Ba<sub>2</sub>O<sub>6</sub>TiZr [Fm-3m, No. 225] by HSE06 hybrid DFT -> volume per atom 13.6 Å3/atom
3R-zinc indium sulfide by r2SCAN meta-GGA -> volume per atom 23.2 Å3/atom [measured: volume 22.65 Å³/atom (diffraction)]
Cl<sub>6</sub>Cs<sub>2</sub>MgMn [Fm-3m, No. 225] by r²SCAN+rVV10 -> volume per atom 25.8 Å3/atom
IrSbTh [P6<sub>3</sub>mc, No. 186] by r2SCAN meta-GGA -> volume per atom 24.1 Å3/atom
H<sub>6</sub>IrNa<sub>3</sub> [P2<sub>1</sub>/c, No. 14] by r2SCAN meta-GGA -> volume per atom 10.6 Å3/atom
Li<sub>2</sub>Sb<sub>3</sub>Sn<sub>4</sub> [R-3m, No. 166] by DFT (PBEsol) -> volume per atom 25.0 Å3/atom
Ba2ZrS4 [I4/mmm] by r2SCAN meta-GGA -> volume per atom 28.1 Å3/atom
KNbO<sub>3</sub> (potassium niobate) [R-3, No. 148] by r2SCAN meta-GGA -> volume per atom 15.2 Å3/atom [measured: KNbO3 (P4mm): volume 12.98 Å³/atom (diffraction)]
HgS<sub>2</sub>Sr [R-3m, No. 166] by HSE06 hybrid DFT -> volume per atom 34.2 Å3/atom
Zr3TcOs2 [Cmcm] by r2SCAN meta-GGA -> volume per atom 18.2 Å3/atom
simple cubic bismuth [Pm-3m, No. 221], without spin polarization by r²SCAN+rVV10 -> volume per atom 33.8 Å3/atom [measured: Bi (R-3m): volume 35.38 Å³/atom (diffraction)]
NaPt [P63/mmc] by r2SCAN meta-GGA -> volume per atom 24.0 Å3/atom